MnNi₃Al₂ [P4/mmm] by PBEsol+DMFT => calculated band gap 0.00 eV
Rb₂O₈IBr [I4̄m2], at 2.5 GPa by SG4 => calculated band gap 2.39 eV
In₄AlPAs₄ [Cm] by r2SCAN meta-GGA => calculated band gap 0.63 eV
BaF2 [P63/mmc], at 4 GPa by TPSSh => calculated band gap 7.13 eV; vs experiment: BaF2 (Fm-3m) at ambient pressure: band gap 10.6 eV (probably a direct gap, at 298 K, by two-photon absorption)
MgBe₄SSe₄ [R3m], +2% biaxial strain in the (10-10) plane by LAK => calculated band gap 2.81 eV
La₄Y₂Ge₃Se₃ [P1̄] by HSE06 hybrid DFT => calculated band gap 0.00 eV
SnMoS₄, two-dimensional (2D) nanosheet, +1.6% biaxial strain in its plane by HSE12s => calculated band gap 0.22 eV
ScGe2 [C2/m] by WC => calculated band gap 0.00 eV; vs experiment: ScGe2 (Cmcm): band gap 0 eV (a metal, no gap)
Mg₃In₂P₄ [C2/c], at 6 GPa by HSE06 hybrid DFT => calculated band gap 1.57 eV
Ca₂TaTiO₆ [R3] by GGA-PBEsol => calculated band gap 0.00 eV
In₃Ga₄SbAs₆ [Cm], -2% biaxial strain in the (001) plane by HSE06 hybrid DFT => calculated band gap 0.37 eV
Ta₄C₃P [R3̄m], on the lattice of Zr4C3P by TM => calculated band gap 0.00 eV
PbMgS₂ [Pmmn], on the lattice of BaMgS2 by r2SCAN meta-GGA => calculated band gap 1.74 eV
ScAgSe2 [P-3m1], +2.25% biaxial strain in the (10-10) plane, other dimensions held by HSE06 hybrid DFT => calculated band gap 1.68 eV
CoNi₃ [P6̄m2], +1% biaxial strain in the (0001) plane by PBEsol+DMFT => calculated band gap 0.00 eV
C4HN5 [P21/c], +0.8% biaxial strain in the (010) plane by vdW-DF-cx => calculated band gap 4.03 eV
CS2 [P42/mnm], at 1.5 GPa by HSE06+D3 => calculated band gap 3.51 eV
Ca2InSbO6 [R3] by WC => calculated band gap 2.29 eV; vs experiment: Ca2InSbO6 (P21/c): band gap 4.5 eV (powder, diffuse reflectance)
Yb2AgAuIn4 [Amm2] by rMS-RPBEl (remark: 4f levels left out) => calculated band gap 0.00 eV
BaSrNb₂O₆ [Imm2], on the lattice of BaSrTi2O6 by PBEsol+DMFT => calculated band gap 0.00 eV
BaMg₂O₃ [Immm] by r2SCAN meta-GGA => calculated band gap 3.75 eV
LuPd3Au [P-1] by HSE06 hybrid DFT => calculated band gap 0.00 eV
AuInSTe [R3m] by HSE06 hybrid DFT => calculated band gap 0.00 eV
Ba2GdSbO6 [Fm-3m] by PBEsol+SOC => calculated band gap 3.66 eV; vs experiment: band gap 4.46 eV (UV-Vis reflectance)
C₁₄H₄S₁₂ [P2₁], -2.4% uniaxial strain along [100] by HSE06+D3 (remark: doubtful: the k-points may have missed a band edge, or a crossing of bands) => calculated band gap 2.18 eV
ZrSn₂Se₆ [P3̄1c] by HSE06+D3(BJ) => calculated band gap 0.76 eV
NiPtBi₃ [P2₁/m], -1.5% uniaxial strain along [001] by HSE06 hybrid DFT => calculated band gap 0.00 eV
La₄NiO₈ [Cmmm], -0.5% uniaxial strain along [001] by HSEsol => calculated band gap 2.03 eV
BaSr2CaZr2Ti2O12 [R3m] by TASK => calculated band gap 3.49 eV
Ag2HfWO6 [Fm-3m] by QSGW => calculated band gap 3.68 eV
Ba₈Sn₃GeP₈ [P1], -2.4% biaxial strain in the (001) plane, other dimensions held by HSEsol => calculated band gap 0.74 eV
monoclinic Ba₂BiTaO₆, +1.5% uniaxial strain along [001] by r2SCAN meta-GGA => calculated band gap 2.74 eV; vs experiment: Ba2BiTaO6 (R-3): band gap 3.2 eV (film, 40 nm, optical absorption)